DFT results

Compound & Symmetry & System & measured & Functional & Remark & Result \\
\hline
Au$_{3}$Zn & P-6m2 & (11-20) slab, 4.4 Å thick film & - & HSEsol & doubtful & work function φ 4.8 eV \\
CsLiTiF$_{6}$ & P312 & (11-20) slab, 5.3 Å thick film & - & GGA-PBEsol & - & electron affinity χ 3.8 eV \\
ScPd$_{2}$In$_{7}$ & I4/mmm & (100) slab, 4.5 Å thick film & - & HSE & - & work function φ 4.2 eV \\
TiSnSSe$_{3}$ & - & neutral Sn antisite on the Se site (site 4 of 6) in a sheet, 36-site supercell & - & r²SCAN & doubtful & work function φ 5.3 eV \\
Ca$_{3}$La$_{2}$ & R-3m & (11-20) slab, 3.7 Å thick film & - & GGA-PBEsol & - & work function φ 3.0 eV \\
In$_{3}$SeF$_{7}$ & - & nanosheet & - & TASK & doubtful & electron affinity χ 3.2 eV \\
LaBiO4 & C2/c & (001) surface, 10.3 Å film & - & DFT-LDA & - & electron affinity χ 5.2 eV \\
Zr$_{3}$GaO & Cmcm & - & - & SevenNet-0 (machine-learned potential) & - & bulk modulus B$_{0}$ 145 GPa \\
HfSiC2 & Pmc21 & - & - & HSE & - & theoretical minimum vertical band gap 1.213 eV \\
KRb3Al4As4O2 & P1 & - & - & HSE & - & excess enthalpy over a mechanical mixture of C2/m Rb$_{2}$Al$_{2}$As$_{2}$O and C2/m K$_{2}$Al$_{2}$As$_{2}$O 1.538 meV per atom \\
MgRh2PdB & P4/mmm & - & - & rev-vdW-DF2 & - & DOS near E$_{F}$ (about ±0.4 eV) 0.770 states/eV per atom \\
AgInSTe & Cc & (010) surface, 4.3 Å film & - & MS1 & - & electron affinity χ 3.7 eV \\
Y$_{3}$RhPd$_{2}$InSn$_{2}$ & Amm2 & (110) slab, 3.6 Å thick film & - & HSE & doubtful & DOS near E$_{F}$ (about ±0.2 eV) 0.583 states/eV per atom \\
AgAl$_{7}$ & P4/mmm & - & - & r²SCAN & doubtful & DOS near E$_{F}$ (about ±0.4 eV) 0.341 states/eV per atom \\
Ga$_{3}$Al$_{3}$N$_{2}$P$_{4}$ & Pm & Ge incorporated on the Ga sublattice (next to 3 N), 1 out of 6 & - & r²SCAN & - & a-axis lattice constant 6.247 Å; b-axis length 3.674 Å; lattice constant c 8.813 Å; ⟨d⟩ from the doped site to its 3 NNs 2.150 Å; per-atom volume change ΔV/V$_{0}$ 1.004 % \\
TiMoAl$_{6}$ & P4/mmm & Ge incorporated on the Al sublattice (next to 8 Al and 4 Ti), 1 out of 24 & - & r²SCAN & - & substitution energy 0.2 eV \\
Ni$_{2}$Cu$_{13}$ & P-1 & (100) slab, 8.1 Å thick film & - & r²SCAN & - & mean NN distance 2.439 Å; geometric slab thickness excluding atomic radii 7.154 Å; smallest interatomic separation 2.369 Å \\
La$_{2}$Cu$_{3}$Ga$_{6}$ & P-62m & - & - & PET-OMat-S (machine-learned potential) & - & elastic stiffness coefficient c$_{44}$ 32.29 GPa; VRH Poisson's ratio 0.301; longitudinal acoustic velocity (polycrystalline average) 4.089 km/s; shear sound speed (polycrystalline) 2.181 km/s; Debye temperature Θ$_{D}$ from the average sound velocity 270.3 K \\
BaAu$_{3}$Bi$_{3}$ & P6$_{3}$/m & (0001) slab, 7.2 Å thick film & - & WC & doubtful: it includes the strain energy of another functional's geometry & E$_{surf}$ 0.6 J/m² \\
SrRuNiO$_{6}$ & P312 & (11-20) slab, 7.5 Å thick film & - & r²SCAN & doubtful & magnetic moment 0.2 Bohr magnetons per atom \\
Zr$_{4}$CuC$_{2}$N & R-3m & neutral C antisite on the N site, vs. pure elements, 32 atoms/cell & - & optPBE-vdW & doubtful: it includes the strain energy of another functional's geometry & formation energy 1.7 eV \\
Ag$_{7}$Cu & P4/mmm & neutral B interstitial, copper-rich, 32 atoms/cell & - & GGA-PBEsol & - & formation energy 1.5 eV \\
Pd3Ag8 & C2/m & (100) surface, 8.6 Å film & - & EAM (force field) & - & E$_{surf}$ 1.2 J/m² \\
Al$_{4}$P$_{2}$AsSb & Amm2 & neutral missing P atom, 48-site supercell & - & HSE & doubtful & total spin moment per cell 1 μB \\
SrYPt2P2 & P-3m1 & - & - & r²SCAN+SOC & - & DOS near E$_{F}$ (about ±0.4 eV) 0.296 states/eV per atom \\
Ca$_{2}$BiF & P2$_{1}$/c & - & - & r²SCAN+D3(BJ)-ATM & - & cell volume per atom 26 Å^3/atom \\
Zr$_{2}$O & P4$_{2}$/mnm & (001) slab, 6.5 Å thick film & - & r²SCAN & - & E$_{surf}$ 1.9 J/m² \\
Ca$_{5}$MgS$_{6}$ & C2/m & - & - & GGA-PBEsol & - & formation energy per atom -2.1 eV/atom \\
CoNi$_{3}$ & R-3m & - & CoNi3 (alloy, Fm-3m): ordered moment 1.9 μB (for Co, neutron diffuse scattering) & HSE & - & DOS near E$_{F}$ (about ±0.2 eV) 0.358 states/eV per atom; spin polarisation of the electronic states near the Fermi level -43.97 %; largest on-site spin moment 1.983 μB \\
roterbärite (CuPdBiSe$_{3}$) & - & - & - & HSE & - & theoretical minimum vertical band gap 1.216 eV \\
orthorhombic perovskite CuSeO$_{3}$ & - & Te incorporated on the Se sublattice, dopant: Te, 25% & - & PBEsol+D3(BJ) & - & total spin moment per cell 4 μB; largest on-site spin moment 0.591 μB \\
AlSeO$_{4}$F & P-1 & neutral missing O atom (site 1 of 4), 28-site supercell & - & HISS & - & theoretical widest gap in the density of states around E$_{F}$ 5.905 eV; theoretical electronic gap between occupied and empty levels 5.905 eV \\